Calculated properties

K2LiCuF6 [No. 225]; r2SCAN+U; shear modulus: 32 GPa; Young's modulus of elasticity: 80 GPa
Nb4Cr2Si5 [No. 72]; PBEsol; shear modulus: 126 GPa; Young's modulus of elasticity: 315 GPa
Cu3NbTe2Se2 [No. 35]; r²SCAN; shear modulus: 24 GPa; Young's modulus of elasticity: 60 GPa
Sr2Mg5Ag5 [No. 47]; r²SCAN; shear modulus: 22 GPa; Young's modulus of elasticity: 56 GPa
YIrAl [P-62m]; r²SCAN; shear modulus: 38 GPa; Young's modulus of elasticity: 104 GPa
FeCoGa [No. 164]; r²SCAN; shear modulus: 48 GPa; Young's modulus of elasticity: 131 GPa
D1a WNi4; r²SCAN; shear modulus: 105 GPa; Young's modulus of elasticity: 279 GPa [expt.: WNi4 (alloy, Fm-3m): Young's modulus = 253 GPa (film, nanoindentation)]
MgOsF6 [R-3]; r²SCAN; shear modulus: 25 GPa; Young's modulus of elasticity: 57 GPa
Nb2GaC MAX phase; r²SCAN; shear modulus: 112 GPa; Young's modulus of elasticity: 280 GPa
Na2Ge(OH)6 [No. 147]; r²SCAN; shear modulus: 21 GPa; Young's modulus of elasticity: 52 GPa
Ti2GeSi3 [Amm2]; r²SCAN; shear modulus: 105 GPa; Young's modulus of elasticity: 248 GPa
Zr2B3 [Cmcm]; r²SCAN; shear modulus: 186 GPa; Young's modulus of elasticity: 431 GPa